Calculated properties

Calculations on AuAlSeS in P2 with r2SCAN yield a harmonic average of the effective mass of holes over crystal directions of 0.416 m_e, a maximum phonon frequency at Γ (simulation cell) of 423.1 1/cm and an alloy formation enthalpy from the P2/c parent compounds AuAlS<sub>2</sub> and AuAlSe<sub>2</sub> of 9.000 meV/atom.
Calculations on Ti6RhTe2 in P-62m with PBEsol yield a lowest Γ-point phonon frequency excluding acoustic modes (imaginary reported as negative) of 104.2 1/cm, a phonon-limited basal-plane resistivity at room temperature of 203.7 μΩ·cm, a c-axis ρ<sub>e</sub>-ph at room temperature of 35.93 μΩ·cm, a total EPC strength λ of 0.552 and an electron mean free path λ (300 K) of 2.244 nm.
Calculations on Bi2As2STe5 in R3m with r2SCAN+rVV10 (remark: without LO-TO splitting) yield an ω<sub>max</sub>(Γ) of 224 1/cm.
Calculations on V<sub>3</sub>Zn in P4/mmm with r2SCAN yield a resistivity ρ at 300 K of 41.6 μΩ·cm.
With HSE06, we obtain for Ti<sub>2</sub>HfRh<sub>3</sub> in P4/mmm an electronic density of states near the Fermi level (within about 0.2 eV) of 0.581 states/eV per atom.
Calculations on Pt<sub>3</sub>GeSi<sub>2</sub> in Cm (in the unit cell of Pt<sub>3</sub>PdSi<sub>2</sub>) with optB86b-vdW yield an electronic density of states near the Fermi level (within about 0.2 eV) of 0.371 states/eV per atom.
With PET-MAD-S 1.6 (machine-learned potential), we obtain for WRh<sub>2</sub>Al in P4/mmm (remark: without LO-TO splitting) an ω<sub>max</sub>(Γ) of 337 1/cm.
With vdW-DF-C09, we obtain for HfV<sub>3</sub>C<sub>4</sub> in Pmm2 an atomic volume of 12.2 A^3/atom.
Calculations on IrAl<sub>5</sub> in Pmmm with AM05 yield an electronic density of states near the Fermi level (within about 0.2 eV) of 0.372 states/eV per atom.
Calculations on Pb<sub>2</sub>Zn<sub>3</sub>S<sub>3</sub>Se<sub>2</sub> in R3m with LDA yield a harmonic average of the effective mass of holes over crystal directions of 0.515 m_e.
Calculations on BeCd3Se2Te2 in Pmm2 with HSE12s yield a theoretical lowest direct band-gap energy E<sub>dir</sub> of 1.564 eV.
Calculations on HfZrV10 in C2/m (+1.6% biaxial strain in the (001) plane) with r2SCAN+SOC yield a theoretical band gap of 0.00 eV.
With PET-OMAD-S (machine-learned potential), we obtain for MgTi<sub>5</sub> in P-6m2 a lowest Γ-point phonon frequency excluding acoustic modes (imaginary reported as negative) of 59.33 1/cm.
Calculations on Mg<sub>3</sub>AgCu<sub>2</sub> in P4/mmm with r2SCAN yield an electronic density of states near the Fermi level (within about 0.2 eV) of 0.291 states/eV per atom, a direction-averaged ω<sub>p</sub> of 8.228 eV, an unscreened plasma energy in the basal plane of 8.301 eV, a ħω_p,c of 8.081 eV, an orientation-averaged ρλ product of 9.114 10⁻¹⁶ Ω m² and a resistivity–mean free path product in the basal plane of 8.856 10⁻¹⁶ Ω m².
With HSE06, we obtain for Ba<sub>5</sub>AsP<sub>7</sub> in Cm (in the unit cell of Ca<sub>5</sub>AsP<sub>7</sub>) a theoretical band gap of 0.89 eV.
As measured, Ta2O5 (Pmmm) has a volume of 12.73 Å³/atom (diffraction). With SevenNet-0+D3(BJ) (machine-learned potential), we obtain for tantalum pentoxide (Ta<sub>2</sub>O<sub>5</sub>) in Pbam (remark: doubtful: it relaxed to a cell whose proportions differ from the given one's by over 8%) an atomic volume of 16.7 A^3/atom.
With PBEsol, we obtain for Cs<sub>3</sub>TaS<sub>2</sub>Se<sub>2</sub> in Fmm2 a compression modulus of 16 GPa.
Experiment gives ZnO (P63mc) a highest zone-centre phonon of 552 cm⁻¹ (the silent B1 mode, at 10 K, by inelastic neutron scattering, on a single crystal). Calculations on wurtzite zinc oxide in P6<sub>3</sub>mc with PET-OMAD-S (machine-learned potential) (remark: without LO-TO splitting) yield an ω<sub>max</sub>(Γ) of 523 1/cm.
With HSE06, we obtain for Ga<sub>4</sub>PAsSb<sub>2</sub> in R3m (P = 3 GPa) an atomic volume of 24.2 A^3/atom.
With r2SCAN, we obtain for Mg<sub>2</sub>Hg<sub>2</sub>SeTe<sub>3</sub> in P3m1 a heat of formation of -0.63 eV atom⁻¹.
Calculations on Hf2NbIrO8 in No. 35 with r2SCAN yield a harmonic average of the effective mass of holes over crystal directions of 1.678 m_e.
Calculations on Pb<sub>3</sub>ZnSe<sub>4</sub> in I-42m with MS-B86bl yield a harmonic average of the effective mass of holes over crystal directions of 0.561 m_e.
Calculations on VCo<sub>3</sub>Al<sub>2</sub> in P4/mmm (in the unit cell of VCo<sub>3</sub>Ga<sub>2</sub>) with HSE06 yield a lowest Γ-point phonon frequency excluding acoustic modes (imaginary reported as negative) of 124.3 1/cm.
Calculations on Hg5Se2Te3 in R3m with PBEsol yield a Hill shear modulus of 13.88 GPa, a Young's modulus E in the Hill approximation of 37.73 GPa, a c<sub>11</sub> of 67.93 GPa, a c<sub>12</sub> of 35.33 GPa, a c<sub>13</sub> of 30.85 GPa and a c<sub>33</sub> of 72.55 GPa.
With LDA, we obtain for KTlPdClBr<sub>3</sub> in Pm a heat of formation of -1.14 eV atom⁻¹.
Calculations on cadmium metastannate (CdSnO<sub>3</sub>) in R-3c with PET-OMat-S (machine-learned potential) yield a lowest Γ-point phonon frequency excluding acoustic modes (imaginary reported as negative) of -83.68 1/cm.
With HSE06, we obtain for Y<sub>4</sub>Ti<sub>4</sub>Pb<sub>3</sub>Ge in I4mm a theoretical band gap of 0.00 eV.
With EAM (force field), we obtain for Pt<sub>2</sub>PdCu<sub>3</sub> in P4/mmm (remark: doubtful: it relaxed to a cell whose proportions differ from the given one's by over 8%) an atomic volume of 13.0 A^3/atom.
Calculations on LiTaO<sub>2</sub> in P6<sub>3</sub>/mmc with mTASK yield an effective mass of electrons of 1.45 m_e.
Calculations on Ge2Si in I4/mcm with r2SCAN (remark: without LO-TO splitting) yield an ω<sub>max</sub>(Γ) of 237 1/cm.
With PBEsol, we obtain for Ca<sub>4</sub>Po<sub>3</sub>Te in Pm-3m (+3.6% isotropic strain within the (001) plane) a low-frequency dielectric constant of 16.0.
Calculations on Ta<sub>4</sub>Cu<sub>3</sub> in P6/mmm with LAK yield an electronic density of states near the Fermi level (within about 0.2 eV) of 0.696 states/eV per atom.